Ag₂PbTe₂ in P-3m1
functional: r²SCAN+rVV10
volume: 28 Å³/atom

NaRaBi in P-62m
functional: r²SCAN+rVV10
volume: 39 Å³/atom

CuInTe2 in I-42d, (102) surface
functional: r2SCAN
surface energy: 0.4 J/m2

Ac₂CoAl₂O₇ in P-42₁m
functional: r²SCAN+U
volume: 15 Å³/atom

Sr₂CaF₆ in I4/mmm
functional: r2SCAN
computed least direct gap: 7.76 eV

Ho₂NiSn₆ in Cmmm
functional: r2SCAN
density: 8.49 g/cm³
energy above competing phases: -16 meV/atom
states at Fermi level: 0.30 per eV per atom

Sr₂SI₂ in P-3m1
functional: r2SCAN
density: 3.97 g/cm³
energy above competing phases: 39 meV/atom
cohesive energy: 3.93 eV/atom

AgBiP2Se6 in R-3
functional: r2SCAN
density: 5.13 g/cm³
energy above competing phases: -18 meV/atom
cohesive energy: 2.95 eV/atom

ScMoO₃ in R-3
functional: r2SCAN
net magnetic moment: 0.0 μB/atom

V₄Os₂BeGe in Pm
functional: r2SCAN
density: 10.82 g/cm³
cohesive energy: 5.67 eV/atom
states at Fermi level: 0.53 per eV per atom

Na₂MnNiP₂ in P4/nmm
functional: r2SCAN
computed band gap: 0.0 eV

Rb₂GeSe₃ in C2/m
functional: DD-RSH-CAM with spin-orbit coupling
computed band gap: 3.5 eV

Cs₁₃Fe₂O₅ in P222₁
functional: r2SCAN
largest atomic moment: 3.11 μB
magnetisation: 0.01 T
size of the spin polarisation at Fermi level: 17 %
lead of parallel spins over the best other order: -121 meV per magnetic atom

Co₃O₄ in Cmmm, compare: structure
functional: RPBE
volume in RPBE: 9.82 Å³ per atom
formation energy in RPBE: -0.832 eV per atom
largest moment on an atom in RPBE: 2.19 μB
lab value: Co3O4 (Fd-3m): volume 9.43 Å³/atom (296 K, diffraction); Co3O4 (spinel, Fd-3m): formation enthalpy -210 kcal/mol (298 K)

UNi₂ in P6/mmm
functional: r2SCAN
density: 13.40 g/cm³
cohesive energy: 5.05 eV/atom
states at Fermi level: 0.553 per eV per atom
lab value: UNi2 (C14, P63/mmc): density 13.46 g/cm³

LiPbBO₃ in P-1
functional: r2SCAN
density: 5.13 g/cm³
energy above competing phases: 4 meV/atom
cohesive energy: 5.30 eV/atom